Computed values

Within PET-OMat-S (machine-learned potential), Al₂CuNi (space group P4/mmm, no. 123) (+3% strain applied along the [001] axis) is found to have a mean atomic volume of 12.6 Å3/atom.
Within DFT (r2SCAN), Ni₂InBiO₆ (space group R3, no. 146) (remark: doubtful: it includes the strain energy of another functional's geometry) is found to have a formation energy per atom of -1.22 eV per atom.
Within DFT (PBE), SnSiGe₂ (space group I4̄2d, no. 122) (-1% strain applied along the [001] axis) is found to have an average lateral strain of 0.288 %.
B₂NP (space group Ima2, no. 46) was studied in HSE06@PBE, where its theoretical band-gap energy equals 1.18 eV.
Within PET-OMat-S (machine-learned potential), TiSiO4 (space group Cmmm) (-2.25% biaxial strain in the (010) plane) is found to have a ΔE vs. the undeformed cell of 23.10 meV atom⁻¹ and an average of the two in-plane principal stresses (tension taken as positive) of -18.42 GPa.
Within DFT (PBEsol), Y6ZnGaC2 (space group Fm-3m) (remark: doubtful: differences from other cells or methods may come from unequal k-meshes, smearings or other settings) is found to have a bulk modulus K of 79 GPa.
Ti3CoSi4 (space group Pmmm) (at 16 GPa) was studied in RPBE, where its density of electronic states g(E) within roughly 0.2 eV on either side of the Fermi level equals 0.763 states/eV per atom, its spin polarisation of the electronic states near the Fermi level equals -18.92 % and its largest atomic spin magnetic moment equals 0.657 μB.
Within DFT (PBEsol), NiCoMn₂P₂ (space group Pmn2₁, no. 31) is found to have a mean atomic volume of 10.9 Å3/atom.
wurtzite gallium phosphide was studied in HSE03, where its theoretical minimum direct energy gap equals 2.029 eV. Experimentally, GaP (P63mc) has a band gap of 2.19 eV (nanostructure, film, 10 K, photoluminescence excitation).
Within PBE+U, FeTl₂NaF₆ (space group Fm3̄m, no. 225) is found to have a formation energy per atom of -2.54 eV per atom.
Within DFT (PBE), low-temperature Al₁₁Mn₄ (+3.6% biaxial strain in (100), no Poisson relaxation) (remark: doubtful) is found to have a net spin moment of 0.17 μB/atom.
Within r²SCAN+rVV10, VMoTe₄ (space group P6̄m2, no. 187) is found to have a largest atomic spin magnetic moment of 1.205 μB.